Compound & Space group & Case & observed & Method & Remark & Result \\
\hline
ordered In$_{0.5}$Ga$_{0.5}$As & No. 65 & - & - & PBEsol & - & density of states within about 0.2 eV of the Fermi level 0.489 states/eV per atom \\
LaCoInGaBi & No. 1 & - & - & HSE06 & - & calculated band gap 0.0 eV \\
RbCoC$_4$O$_4$ & No. 82 & - & - & PBEsol & - & energy of formation -0.8 eV/atom \\
niobium(IV) oxide (NbO$_2$) & No. 141 & +1.5% biaxial strain in the (001) plane & - & r2SCAN & - & density of states within about 0.2 eV of the Fermi level 0.269 states/eV per atom; energy relative to the unstrained cell 10.94 meV/atom; mean in-plane stress, positive in tension 9.793 GPa \\
Cd5SSeTe3 & Cm & +1.5% biaxial strain in the (001) plane & - & HSE06 & - & longest distance from Cd to its first shell of neighbours 2.859 Å; strain normal to the (001) plane -1.968 % \\
Zr-Pt compound Zr$_3$Pt & No. 63 & - & - & HSE06 & - & energy of formation -0.6 eV/atom \\
AgBSe$_2$ & No. 15 & - & - & HSE06 & - & calculated band gap 1.7 eV \\
FeIn2 & Fddd & - & - & MACE-MPA-0 (machine-learned potential) & not the ground state & energy of formation 0.3 eV/atom \\
C4H9N & P21/c & +6.75% shear strain between [100] and [010] & - & rVV10 & doubtful: the cell may not be fully relaxed & mean electron mass 1.32 m_e \\
MgGeO3 & R-3 & R-3 order with 62% unlike pairs & - & PBEsol & - & energy relative to the R-3 order with 25% unlike pairs 159.4 meV/atom \\
tin(II) selenide (SnSe) & - & 2D form, +6% biaxial strain in its plane & - & PBE0@PBE & - & calculated band gap 2.2 eV \\
indium tin selenide In$_2$SnSe & No. 43 & - & - & PBEsol & - & volume 32 Å³/atom \\
Gd-Sn compound GdSn & No. 221 & - & - & PBEsol & - & net moment 3.6 μB/atom \\
gallium(III) chloride (GaCl$_3$) & No. 2 & at 8 GPa & GaCl3 (C2/m) at ambient pressure: volume = 29.31 Å³/atom (diffraction) & rev-vdW-DF2 & - & volume 20 Å³/atom \\
Sn$_2$BiSbTe$_5$ & No. 1 & P1 order with 33% unlike pairs & - & r2SCAN & - & reflectance at 589 nm 61.43 %; refractive index at 589 nm 3.779; extinction coefficient at 589 nm 4.043; refractive index at 193 nm 1.400; extinction coefficient at 193 nm 1.308 \\
V2MnPd9 & P4/mmm & - & - & r2SCAN & - & density 10.54 g/cm³; mean distance to the nearest neighbour 2.701 Å; lattice constant a 3.868 Å; lattice constant c 11.73 Å; mean distance from the V site to its 12 nearest neighbours 2.732 Å \\